First-principles data

InGaPSb (space group Pmm2); DFT-PBEsol; formation energy: -0.12 eV/atom
NbW2MoSe8 (space group P-6m2); DFT (LDA) (remark: doubtful: it includes the strain energy of another functional's geometry); formation energy: -0.69 eV/atom
TiGe<sub>2</sub> (space group I4/mmm); MACE-MPA-0 (machine-learned potential); formation energy: -0.29 eV/atom
high quartz (SiO<sub>2</sub>); DFT-r2SCAN (remark: doubtful: it includes the strain energy of another functional's geometry); formation energy: -3.05 eV/atom [observed: SiO2 (P3221): formation enthalpy -910.6 kJ/mol (298.15 K, CODATA key value)]
AlPb<sub>2</sub>TaO<sub>6</sub> (space group Pmm2); DFT-PBE; formation energy: -2.21 eV/atom
TaO<sub>2</sub> (space group I4<sub>1</sub>/amd); SCAN (remark: doubtful: it includes the strain energy of another functional's geometry); formation energy: -2.77 eV/atom
PtGeSeTe (space group P4/mmm); r2SCAN+SOC; formation energy: -0.06 eV/atom
MoCrC2S2 (space group P2/m); DFT-PBEsol; formation energy: 0.46 eV/atom
La<sub>2</sub>AuO<sub>4</sub> (space group I4/mmm); SevenNet-l3i5 (machine-learned potential); formation energy: -2.47 eV/atom
As<sub>2</sub>O<sub>3</sub> (space group Pccn); DFT-PBEsol; formation energy: -1.15 eV/atom [observed: As2O3 (phase not stated): formation enthalpy -157 kcal/mol (298 K)]
10H-ZnS (space group P6<sub>3</sub>mc), initial space group P63mc; DFT-r2SCAN; formation energy: -0.98 eV/atom [observed: ZnS (sphalerite, F-43m): formation enthalpy -205.98 kJ/mol (298.15 K)]
Cs2La2Sb2O (space group Imm2); PBE+D3(BJ) (remark: doubtful: it includes the strain energy of another functional's geometry); formation energy: -1.02 eV/atom
HfO<sub>2</sub> (space group Pca2<sub>1</sub>); DFT-PBE; formation energy: -3.54 eV/atom [observed: HfO2 (monoclinic, P21/c): formation enthalpy -1140 kJ/mol (298 K)]
PtSi (space group Pm-3m); revTPSS; formation energy: -0.32 eV/atom [observed: PtSi (Pnma): formation enthalpy -120 kJ/mol (298.15 K)]
ZrWN<sub>2</sub> (space group P-3m1); LAK (remark: doubtful: it includes the strain energy of another functional's geometry); formation energy: -0.70 eV/atom
Lu<sub>3</sub>Pt<sub>2</sub>NiBi<sub>3</sub> (space group Imm2); LAK (remark: doubtful: it includes the strain energy of another functional's geometry); formation energy: -0.83 eV/atom
Sn<sub>2</sub>CGe (space group R3m); DFT-PBEsol; formation energy: 0.65 eV/atom
Mg<sub>3</sub>P<sub>2</sub> (space group P-3m1); DFT-PBEsol; formation energy: -0.65 eV/atom [observed: Mg3P2 (Ia-3): formation enthalpy -464 kJ/mol, or -0.962 eV/atom (298 K)]
TaNb5N6 (space group P-6m2); PW91 (remark: doubtful: it includes the strain energy of another functional's geometry); formation energy: -1.17 eV/atom
L10 GaMn (space group P4/mmm); DFT-PBEsol (remark: not the ground state); formation energy: 0.02 eV/atom
MgHfOs<sub>2</sub>C<sub>4</sub> (space group P4mm); DFT (LDA) (remark: doubtful: it includes the strain energy of another functional's geometry); formation energy: 0.41 eV/atom
PtAu<sub>7</sub> (space group Fm-3m); PET-OMat-S (machine-learned potential); formation energy: -0.01 eV/atom
GdScS3 (space group Pnma); PBE+U; formation energy: -2.28 eV/atom
ZnSiN<sub>2</sub> (space group P-6m2); MACE-MPA-0 (machine-learned potential) (remark: doubtful: it includes the strain energy of another functional's geometry); formation energy: 0.31 eV/atom
SnPtS<sub>4</sub> (space group P-3m1); r2SCAN+rVV10; formation energy: -0.54 eV/atom
InAlN<sub>2</sub> (space group P3m1); SevenNet-0 (machine-learned potential); formation energy: -0.58 eV/atom
Ni<sub>4</sub>GeSi<sub>3</sub> (space group Pm); DFT (LDA) (remark: doubtful: it includes the strain energy of another functional's geometry); formation energy: -0.53 eV/atom
GeSiO<sub>4</sub> (space group Cm), Cm ordered phase, 25% dissimilar pairs; DFT-PBE; formation energy: -2.11 eV/atom
Mg<sub>5</sub>S<sub>4</sub>Se (space group Imm2); DFT (LDA) (remark: doubtful: it includes the strain energy of another functional's geometry); formation energy: -1.38 eV/atom
Be3InPSb2 (space group P-6m2); MACE-MPA-0 (machine-learned potential); formation energy: 0.08 eV/atom
PbSn<sub>4</sub>Te<sub>5</sub> (space group I4/mmm); SevenNet-l3i5 (machine-learned potential); formation energy: -0.32 eV/atom
rock-salt HfN (space group Fm-3m); DFT (LDA); formation energy: -2.15 eV/atom [observed: formation enthalpy -369.3 kJ/mol, or -1.914 eV/atom (298 K)]